Calculated properties

| formula | symmetry | system | experiment | functional | remark | result |
|---|---|---|---|---|---|---|
| Pb4CaS5 | I4/m | - | - | r2SCAN | - | ΔE_f -1.03 eV per atom |
| MgMn4S3Se2 | R3m | - | - | r2SCAN | not the ground state | cell volume per atom 23.8 Å3/atom |
| Zn2SiO4 | I-42d | at 7.5 GPa | - | HSE06 | - | (V − V_0)/V_0 -4.492 % |
| HgZn5S6 | P1 | at the lattice parameters of Zn5HgSe6 | - | HSE06 | - | onset energy of strong light absorption (abs. coeff. 10/μm) 3.508 eV; reflectance (589 nm) 18.79 %; real part of the complex refractive index at 589 nm 2.530; absorption index k at 589 nm 0.001; real part of the complex refractive index at 193 nm 3.079; absorption index k at 193 nm 1.207 |
| TaCsAs2O8 | C2/m | - | - | PBEsol | - | theoretical E_g (direct) 3.023 eV |
| PdCo4 | R-3m | - | - | MACE-MPA-0 (machine-learned potential) | - | frequency of the lowest Γ-point optical mode (negative values denote imaginary frequencies) 79.97 cm-1 |
| Re3Si | Fm-3m | - | - | HSE06 | - | N(E) within ~0.2 eV of E_F 0.487 states/eV per atom; mean Fermi velocity ⟨v_F⟩ 4.624 10⁵ m/s; isotropic shear modulus μ (Hill approximation) 66.47 GPa; Young's modulus (Voigt–Reuss–Hill average) 187.6 GPa; elastic tensor component C11 444.7 GPa; elastic tensor component C12 304.6 GPa |
| AlIn3GaN5 | Imm2 | - | - | r2SCAN | - | cell volume per atom 13.6 Å3/atom |
| IrMo2O6 | P-3m1 | - | - | PBEsol | not the ground state; without LO-TO splitting | highest optical phonon frequency at Γ 595 cm-1 |
| CH3F2NOS | P-1 | 0.5 GPa | - | HSE06+D3(BJ) | - | theoretical E_g (direct) 6.842 eV |
| Ni2Sc7Te2 | Imm2 | - | - | SevenNet-l3i5 (machine-learned potential) | without LO-TO splitting | highest optical phonon frequency at Γ 236 cm-1 |
| Cu8Ca4SiGeAs6 | I-42m | - | - | vdW-DF | - | theoretical band-gap energy 0.00 eV |
| Ca4SnGeTe6 | C2/m | - | - | PBEsol | - | direction-averaged hole mass m_h (harmonic mean) 0.318 m₀ |
| Mg4CaBaP4 | Cmme | - | - | LMBJ | - | effective mass of electrons 0.35 m₀ |
| SnHgAg2STe3 | Cm | +1.6% biaxial strain parallel to (010) | - | r2SCAN | doubtful | maximum distance from S to its first-shell neighbors 2.885 angstrom |
| RhScBaO6 | P-31c | - | - | PBEsol | - | N(E) within ~0.4 eV of E_F 0.636 states/eV per atom; spin polarisation of the electronic states near the Fermi level 20.98 %; largest single-site spin moment (m_max) 0.738 Bohr magnetons |
| In2AlGaSe4 | P1 | -0.8% biaxial strain in the (010) plane | - | PET-OMAD-S (machine-learned potential) | - | cell volume per atom 25.5 Å3/atom |
| Zn5Pb2SeTe6 | R3m | - | - | BEEF-vdW | doubtful: it includes the strain energy of another functional's geometry | ΔE_f -0.20 eV per atom |
| Zn2CdSe3 | P3m1 | - | - | PBEsol | - | elastic tensor component C33 109.5 GPa; elastic tensor component C44 18.95 GPa; Poisson's ratio (Hill) 0.332; isotropic aggregate V_P 4.038 km s⁻¹; isotropic aggregate V_S 2.025 km s⁻¹; Debye characteristic temperature from elastic data 233.5 K |
| IrNbSi | F-43m | - | IrNbSi (Pnma): volume 14.76 Å³/atom (diffraction) | LDA | - | cell volume per atom 16.7 Å3/atom |
| Sn2MgSrSe4 | Cmmm | -1.5% biaxial strain parallel to (100) | - | r2SCAN | - | lattice constant a 8.523 angstrom; unit-cell edge length b 11.72 angstrom; cell parameter along the c axis 4.148 angstrom; calculated density 5.332 g/cm3; ⟨d_NN⟩ 2.873 angstrom; distance from tin to the closest atom in its first coordination shell 2.936 angstrom |
| Sn2Ni3Co3 | R3m | - | - | r2SCAN | - | cell volume per atom 13.0 Å3/atom |
| Fe2VScC | P4/mmm | - | - | HSE06 | doubtful: a missing or small moment may come from starting with too little spin, or none | N(E) within ~0.2 eV of E_F 0.546 states/eV per atom |
| LaCu2Ga2 | P4/nmm | on the lattice of SrCu2Ga2 | - | PBEsol+U | - | N(E) within ~0.2 eV of E_F 0.662 states/eV per atom |
| Sn2Ag5Cu | Pm | under uniaxial strain of -1.5% in the [001] direction, other dimensions fixed | - | LDA | - | N(E) within ~0.2 eV of E_F 0.267 states/eV per atom |
| AsNS2F6 | C2/m | 4 GPa | - | HSE06+D3 | - | theoretical band-gap energy 3.20 eV |
| Cu2SrO3 | Pmmn | 5 GPa | - | HSE06 | - | theoretical band-gap energy 0.00 eV |
| GaFe2C | P-6m2 | -2% biaxial strain parallel to (10-10) | - | r2SCAN | doubtful | cell volume per atom 10.3 Å3/atom |
| carborundum | P3m1 | +1% biaxial strain parallel to (11-20) | unstrained SiC (cubic, F-43m): smallest direct gap 6.0 eV (300 K) | r2SCAN50 | - | theoretical E_g (direct) 6.554 eV |
| Cr5Sc | C2/m | at the lattice parameters of ScMo5 | - | PBEsol | doubtful | magnetic moment per atom 0.31 μB/atom |
| TaZr5Ge4 | P4/m | - | - | PET-OMAD-S (machine-learned potential) | without LO-TO splitting | highest optical phonon frequency at Γ 263 cm-1 |
| C7H8S | P21 | 2 GPa | - | r2SCAN+D3(BJ) | - | direction-averaged hole mass m_h (harmonic mean) 6.897 m₀ |